First-principles data

Q: What does r2SCAN, harmonic give for Ga16InZr31 (Fmm2, No. 42)?
A: The min ω_opt(Γ) (r2SCAN, < 0 if imaginary) is 67 1/cm, the ω_max(Γ) (r2SCAN, no LO-TO splitting) is 233 1/cm, the r2SCAN frequency of the softest cell-doubling mode (imaginary shown as negative) is 55 1/cm, the max. imag. phonon freq. (r2SCAN, listed as negative, 0 if none) is 0 1/cm, the upper limit of the r2SCAN phonon spectrum is 233 1/cm and the first moment of the normalized r2SCAN phonon density of states is 150 1/cm.

Task: estimate the r2SCAN, harmonic result for Mg32Si15C (Im-3m, No. 229) (element: C).
Answer: min ω_opt(Γ) (r2SCAN, < 0 if imaginary) 76 1/cm, ω_max(Γ) (r2SCAN, no LO-TO splitting) 357 1/cm, r2SCAN frequency of the softest cell-doubling mode (imaginary shown as negative) 73 1/cm, max. imag. phonon freq. (r2SCAN, listed as negative, 0 if none) 0 1/cm, upper limit of the r2SCAN phonon spectrum 369 1/cm and first moment of the normalized r2SCAN phonon density of states 233 1/cm

Q: What does r2SCAN, harmonic give for HfTi7O16 (Immm)?
A: The min ω_opt(Γ) (r2SCAN, < 0 if imaginary) is -92 1/cm, the ω_max(Γ) (r2SCAN, no LO-TO splitting) is 821 1/cm, the r2SCAN frequency of the softest cell-doubling mode (imaginary shown as negative) is -79 1/cm, the max. imag. phonon freq. (r2SCAN, listed as negative, 0 if none) is -92 1/cm and the upper limit of the r2SCAN phonon spectrum is 824 1/cm.

Q: What does r2SCAN+rVV10, harmonic give for ZrTe4 (P2_1/m, No. 11)?
A: The min ω_opt(Γ) (r2SCAN, < 0 if imaginary) is 31 1/cm, the ω_max(Γ) (r2SCAN, no LO-TO splitting) is 229 1/cm, the r2SCAN frequency of the softest cell-doubling mode (imaginary shown as negative) is -14 1/cm, the max. imag. phonon freq. (r2SCAN, listed as negative, 0 if none) is -14 1/cm and the upper limit of the r2SCAN phonon spectrum is 232 1/cm.

Task: estimate the r2SCAN, harmonic result for calcium monoaluminate (CaAl2O4) (P2_1, No. 4).
Answer: min ω_opt(Γ) (r2SCAN, < 0 if imaginary) 90 1/cm, ω_max(Γ) (r2SCAN, no LO-TO splitting) 895 1/cm, r2SCAN frequency of the softest cell-doubling mode (imaginary shown as negative) 53 1/cm, max. imag. phonon freq. (r2SCAN, listed as negative, 0 if none) 0 1/cm, upper limit of the r2SCAN phonon spectrum 941 1/cm and first moment of the normalized r2SCAN phonon density of states 441 1/cm

Q: What does r2SCAN, harmonic give for Sn2GeSi (I-42d, No. 122)?
A: The min ω_opt(Γ) (r2SCAN, < 0 if imaginary) is 63 1/cm, the ω_max(Γ) (r2SCAN, no LO-TO splitting) is 343 1/cm, the r2SCAN frequency of the softest cell-doubling mode (imaginary shown as negative) is 50 1/cm, the max. imag. phonon freq. (r2SCAN, listed as negative, 0 if none) is 0 1/cm, the upper limit of the r2SCAN phonon spectrum is 345 1/cm and the first moment of the normalized r2SCAN phonon density of states is 184 1/cm.

Q: What does r2SCAN, harmonic give for ScPt2In2 (P-3m1)?
A: The min ω_opt(Γ) (r2SCAN, < 0 if imaginary) is 81 1/cm, the ω_max(Γ) (r2SCAN, no LO-TO splitting) is 226 1/cm, the r2SCAN frequency of the softest cell-doubling mode (imaginary shown as negative) is 47 1/cm, the max. imag. phonon freq. (r2SCAN, listed as negative, 0 if none) is 0 1/cm, the upper limit of the r2SCAN phonon spectrum is 259 1/cm and the first moment of the normalized r2SCAN phonon density of states is 128 1/cm.

Measurements on LaCuO2 (R-3m) find a highest zone-centre phonon of 652 cm⁻¹ (3-layer polytype, powder, Raman).
Q: What does r2SCAN, harmonic give for delafossite LaCuO2 (R-3m)?
A: The min ω_opt(Γ) (r2SCAN, < 0 if imaginary) is 115 1/cm, the ω_max(Γ) (r2SCAN, no LO-TO splitting) is 651 1/cm, the r2SCAN frequency of the softest cell-doubling mode (imaginary shown as negative) is 22 1/cm, the max. imag. phonon freq. (r2SCAN, listed as negative, 0 if none) is 0 1/cm, the upper limit of the r2SCAN phonon spectrum is 709 1/cm and the first moment of the normalized r2SCAN phonon density of states is 268 1/cm.